Calculated properties

According to DD-PBE0, zirconium orthogermanate (ZrGeO₄) (space group No. 65) has a theoretical smallest direct gap of 3.336 eV.
According to PBEsol+D3(BJ), ordered In₀.₅Ga₀.₅N (space group No. 115) (under 10 GPa pressure) has a theoretical smallest direct gap of 0.562 eV. Measurements on In0.5Ga0.5N (alloy, wurtzite, P63mc) find a band gap of 1.75 eV (film, 295 K, optical absorption).